{"compound": "β-ZnP₂O₆", "system": "uniaxial [100] strain of +1%", "method": "HSE06@PBE", "calculated min. direct gap [eV]": 6.857}
{"compound": "Ga4Te2SeS", "system": "sheet, +2% uniaxial strain along a shortest lattice vector, other dimensions held", "method": "GGA-PBE", "calculated min. direct gap [eV]": 1.543}
{"compound": "CsPbBrCl2", "space_group": "P4/mmm", "system": "+2.25% uniaxial strain along [001]", "experiment": "unstrained CsPbBrCl2 (alloy, Pnma): band gap 2.88 eV", "method": "GGA-PBEsol", "calculated min. direct gap [eV]": 1.494}
{"compound": "InGa₂Al₃N₆", "space_group": "No. 8", "system": "uniaxial [001] strain of +0.5%", "method": "GGA-PBEsol", "calculated min. direct gap [eV]": 1.938}
{"compound": "MgGeO₃", "space_group": "No. 99", "experiment": "MgGeO3 (Pbca): optical gap 5.68 eV (polycrystal, 295 K, diffuse reflectance)", "method": "HSE", "calculated min. direct gap [eV]": 4.110}
{"compound": "ordered In₀.₇₅Ga₀.₂₅P", "space_group": "No. 8", "experiment": "In0.75Ga0.25P (P63mc): band gap 1.6 eV (nanostructure, 10 K, photoluminescence assigned to band-to-band emission)", "method": "GGA-PBEsol", "calculated min. direct gap [eV]": 0.594}
{"compound": "K₂TlScBr₆", "space_group": "No. 225", "method": "HSE", "calculated min. direct gap [eV]": 3.833}
{"compound": "Na4H3F", "space_group": "Pm-3m", "system": "+1% uniaxial strain along [110]", "method": "GGA-PBEsol", "calculated min. direct gap [eV]": 4.535}